Calculated properties

orthorhombic Al₅NP₄ (space group Imm2, #44), -0.8% uniaxial strain along [010]
functional: GFN1-xTB (tight binding)
mean atomic volume: 19.5 Å^3/atom

trigonal W₃MoCrN₅ (space group P3m1, #156), -0.5% uniaxial strain along [0001]
functional: DFT (PBEsol)
mean atomic volume: 9.7 Å^3/atom

TiCoPtAl (space group P4mm), on the lattice of TiRuPtAl
functional: DFT (LDA)
electronic DOS in a window of about ±0.2 eV centered on the Fermi energy: 0.982 states/eV per atom
⟨vF⟩: 2.550 10⁵ m/s
maximum local spin moment: 0.000 μ_B

trigonal Ga₅AlN₅Sb (space group P3m1, #156)
functional: DFT (PBEsol)
electronic DOS in a window of about ±0.4 eV centered on the Fermi energy: 0.114 states/eV per atom

rhombohedral BaAl₂HfO₆ (space group R32, #155), at 6 GPa
functional: DFT (PBE)
relative volume change: -3.501 %

TiWCP (space group R3m), +2.4% biaxial strain in the (10-10) plane
functional: DFT (PBEsol)
electronic DOS in a window of about ±0.2 eV centered on the Fermi energy: 0.555 states/eV per atom
⟨vF⟩: 3.731 10⁵ m/s
elastic strain energy: 18.39 meV/atom
average in-plane normal stress (+ tensile, − compressive): 9.331 GPa

triclinic AuO₂F₆ (space group P1̄, #2), -1% uniaxial strain along [100]
functional: r2SCAN+D3(BJ)
distance from Au to its farthest first-shell neighbor: 1.920 Å
average transverse strain: 0.295 %

hexagonal GeO₂, -0.75% uniaxial strain along [11-20]
functional: hybrid DFT (HSE06)
calculated lowest direct band-gap energy E_dir: 5.151 eV
expt.: unstrained GeO2 (hexagonal, quartz type, P3121): band gap = 6.6 eV

WSSe, ultrathin sheet, +3% uniaxial strain in its plane, at right angles to a shortest lattice vector, other dimensions held
functional: PBE0@PBE
ionisation energy: 5.97 eV

moganite (SiO₂), +2% uniaxial strain along [001], other dimensions held
functional: non-SCC DFTB (tight binding)
elastic strain energy: 0.854 meV/atom
uniaxial stress (tension positive): 1.063 GPa

tetragonal Sr₂MnFeO₆ (space group P4/mmm, #123), +0.8% biaxial strain in the (100) plane
functional: PW91
mean atomic volume: 11.6 Å^3/atom

orthorhombic ZrMoPBr (space group Pmm2, #25)
functional: DFT (PBE)
mean atomic volume: 21.6 Å^3/atom

orthorhombic NaSH (space group Pbcm, #57)
functional: SevenNet-l3i5 (machine-learned potential)
mean atomic volume: 17.2 Å^3/atom

orthorhombic RbYCdN₂ (space group P222, #16)
functional: PBE0@PBE
calculated lowest direct band-gap energy E_dir: 1.869 eV

PbCd4Se5 (space group Imm2), -0.75% biaxial strain in the (010) plane
functional: HSE06@PBE
calculated band gap: 1.75 eV

cubic V₃Si
functional: DFT (LDA)
remark: doubtful: it includes the strain energy of another functional's geometry
enthalpy of formation: -0.51 eV atom⁻¹
expt.: formation enthalpy = -154.9 kJ/mol (cubic)

dhcp Al (space group P63/mmc), at 1.5 GPa
functional: PET-OMAD-S (machine-learned potential)
lowest optical phonon frequency at Γ (imaginary shown as negative): 96.99 cm⁻¹

hexagonal Ti₃V₂Si₃ (space group P6₃/mcm, #193)
functional: DFT (PBEsol)
electronic DOS in a window of about ±0.4 eV centered on the Fermi energy: 0.692 states/eV per atom

tetragonal Cs₂Pb₂Cl₃I₃ (space group P4̄m2, #115)
functional: r2SCAN+rVV10
mean atomic volume: 43.1 Å^3/atom

trigonal CdZnTe₂ (space group P3m1, #156)
functional: DFT (LDA)
elastic modulus C33: 94.00 GPa
elastic modulus C44: 15.97 GPa
polycrystalline Poisson's ratio ν (Hill average): 0.327
longitudinal wave velocity of the polycrystalline aggregate: 3.541 km/s
shear sound speed (polycrystalline): 1.795 km/s
Debye characteristic temperature from elastic data: 192.0 K

orthorhombic Ce₂ZrO₆ (space group Immm, #71)
functional: DFT (PBE)
a: 3.799 Å
lattice parameter b: 5.350 Å
length of lattice vector c: 11.30 Å
volumetric mass density: 6.757 g/cm³
average distance from each atom to its closest neighbor: 2.263 Å
shortest Ce nearest-neighbour distance: 2.336 Å

tetragonal HfZrSi₂O₈ (space group I4̄m2, #119), at 5 GPa
functional: DFT (PBEsol)
mean atomic volume: 10.5 Å^3/atom

tetragonal ThTc₂Si₂ (space group I4/mmm, #139), -0.8% biaxial strain in the (001) plane
functional: optB86b-vdW
electronic DOS in a window of about ±0.2 eV centered on the Fermi energy: 0.993 states/eV per atom
elastic strain energy: 0.715 meV/atom
average in-plane normal stress (+ tensile, − compressive): -0.997 GPa

rhombohedral Cd₇S₄Se₃ (space group R3m, #160)
functional: DFT (r2SCAN)
calculated band gap: 1.08 eV

Hf3ZrO8 (space group P-4m2), +0.8% biaxial strain in the (110) plane
functional: DFT (PBE)
remark: doubtful
directionally averaged hole effective mass (harmonic mean): 1.197 m0

tetragonal Ba₂F₂ClI (space group P4mm, #99), -1% uniaxial strain along [110]
functional: DFT (PBE)
calculated lowest direct band-gap energy E_dir: 4.434 eV

orthorhombic Cs₂AuGaCl₆ (space group Pmn2₁, #31), at 4 GPa
functional: DFT (PBE)
mean atomic volume: 26.1 Å^3/atom

Al2PAs (space group R3m)
functional: MS2
conduction-band effective mass: 0.33 m0

rhombohedral Y₂O₃ (space group R3̄c, #167), -1.6% biaxial strain in the (11-20) plane
functional: WC
remark: doubtful
directionally averaged hole effective mass (harmonic mean): 1.691 m0

monoclinic La₂Si₂O₇ (space group P2₁/m, #11)
functional: DFT (PBEsol)
shear sound speed (polycrystalline): 3.020 km/s
Debye characteristic temperature from elastic data: 411.5 K

orthorhombic Ba₂ScTaO₆ (space group Pmm2, #25), -1.5% uniaxial strain along [100]
functional: DFT (r2SCAN)
mean atomic volume: 14.0 Å^3/atom

2H-CuGaO2 (space group P63/mmc), +0.8% biaxial strain in the (0001) plane
functional: AM05
mean atomic volume: 11.2 Å^3/atom
expt.: unstrained CuGaO2 (R-3m): volume = 11.32 Å³/atom (diffraction)